Simulation summary

tetragonal PbZn4S5 (I-4m2) by AM05 -> conduction-band effective mass 0.79 m_e
orthorhombic TiNb11 (Cmmm), under uniaxial strain of -1% in the [100] direction by PBEsol (remark: doubtful: the k-mesh, or the interpolation on it, may be too coarse) -> strain energy per atom 0.646 meV/atom, uniaxial stress (tension positive) -0.707 GPa
tetragonal Fe3CoMnNi (P4mm), (001) in-plane biaxial strain of -1.6% by rMS-RPBEl -> near-Fermi-level density of states (DOS, window half-width ≈ 0.2 eV) 0.906 states/eV per atom, spin polarisation near the Fermi level -36.20 %, maximum local spin moment 2.898 μB
cubic La6InSe8 (Fm-3m) by HSE06 -> cell volume per atom 30 Å³/atom
tetragonal Ir6CoSi7 (P4/mmm) by PBEsol -> near-Fermi-level density of states (DOS, window half-width ≈ 0.4 eV) 0.506 states/eV per atom
Pb3H4Br2 (P-3m1) by PBEsol (remark: doubtful: two programs disagree under PBEsol) -> isotropic Poisson ratio (VRH) 0.267
rhombohedral In3Al2N2P3 (R3m) by PET-MAD-S 1.6 (machine-learned potential) -> bulk modulus B 92 GPa
monoclinic SrMg2NiF8 (P2/m) by PBEsol -> Debye temperature (elastic) 429.8 K
tetragonal Ta8Cr (I4/mmm) by PET-OMat-S (machine-learned potential) -> cell volume per atom 18 Å³/atom
CaB2Se4 (Cccm), on the lattice of CaB2S4 by DSH -> calculated smallest valence-to-conduction band gap at the same k-point 2.224 eV
tetragonal ZrPdHg2 (P4/mmm) by r²SCAN+SOC -> near-Fermi-level density of states (DOS, window half-width ≈ 0.2 eV) 0.873 states/eV per atom
hexagonal YNi2Ga (P63/mmc), (0001) in-plane biaxial strain of -3% by r²SCAN -> cell volume per atom 16 Å³/atom
tetragonal Cr2Mn3Al (P4/mmm), at 2.5 GPa by PBEsol -> near-Fermi-level density of states (DOS, window half-width ≈ 0.2 eV) 0.700 states/eV per atom
orthorhombic Na2FeC5N6H4O3 (Pnnm), (001) in-plane biaxial strain of -3% by PBEsol -> unit-cell parameter a 5.847 Å, cell length b 11.80 Å, c-axis lattice parameter 15.87 Å, crystal density 1.806 g/cc, average distance from each atom to its closest neighbor 1.255 Å, shortest Na–X distance (X in the first shell) 2.449 Å; vs experiment: Na2FeC5N6H4O3 (Pnnm): a = 6.124, b = 11.837, c = 15.547 Å (11 K, diffraction, on the paper's own axes); unstrained Na2FeC5N6H4O3 (orthorhombic, Pnnm): density = 1.687 g/cm³ (298 K)
monoclinic C10H6B2F4N4 (C2/m), at 4 GPa by r²SCAN+D3(BJ) (remark: without LO-TO splitting) -> ω_max(Γ) 3513 cm⁻¹
trigonal Pb5CdSe3Te3 (P3m1), (11-20) in-plane biaxial strain of -1.5% by r²SCAN -> cell volume per atom 30 Å³/atom
tetragonal NbMoCr2N2 (P4mm) by r²SCAN -> cell volume per atom 11 Å³/atom
tetragonal Ba2SnGeO6 (P4/mmm), (001) in-plane biaxial strain of -1.2% by rigid-ion Morse (force field) -> cell volume per atom 13 Å³/atom
orthorhombic Au2SiSe3 (Cmc21) by r²SCAN -> calculated E_g 1.5 eV
monoclinic GeF4 (C2/c) by r²SCAN+D3(BJ) -> conduction-band effective mass 0.70 m_e
LaSeCl (Pmmn), on the lattice of YSeCl by vdW-DF-C09 (remark: doubtful) -> hole effective mass m_h* harmonically averaged over directions 0.576 m_e
monoclinic NbWCN (Pm) by PBEsol -> near-Fermi-level density of states (DOS, window half-width ≈ 0.2 eV) 0.300 states/eV per atom
orthorhombic Tl2PdF3Br (Amm2) by B3PW91 -> calculated smallest valence-to-conduction band gap at the same k-point 3.222 eV
orthorhombic Hf6MoCu (Pmmm) by LDA -> near-Fermi-level density of states (DOS, window half-width ≈ 0.2 eV) 1.063 states/eV per atom
tetragonal TiGeSe (P4/nmm), under uniaxial strain of +0.5% in the [100] direction by r²SCAN -> cell volume per atom 17 Å³/atom
rhombohedral CdSnCl6 (R-3) by PBEsol -> cell volume per atom 24 Å³/atom
rhombohedral BiFeO3 (R3m) by rSCAN (remark: doubtful: it includes the strain energy of another functional's geometry) -> E_f -1.4 eV per atom
hexagonal ZrCuAl (P-62m) by PET-OMAD-S (machine-learned potential) -> bulk modulus B 117 GPa
tetragonal Cd2GeSiN4 (I-42m), (001) in-plane biaxial strain of +1.5% by MS-B86bl -> conduction-band effective mass 0.13 m_e
orthorhombic Co3Pd (Pmmn) by EAM (force field) -> minimum optical phonon frequency ω_min at the Γ point (imaginary modes negative) 103.5 cm⁻¹
monoclinic Rb3TaSeTe3 (Cm), Cm chemical order, 47% hetero-pairs by HSE06 -> crystal density 4.349 g/cc, average distance from each atom to its closest neighbor 2.928 Å, unit-cell parameter a 13.58 Å, cell length b 11.23 Å, c-axis lattice parameter 9.007 Å, β angle of the conventional unit cell 90.81 °
monoclinic ZnTaVO6 (Cm) by RPA@r²SCAN -> E_f -2.4 eV per atom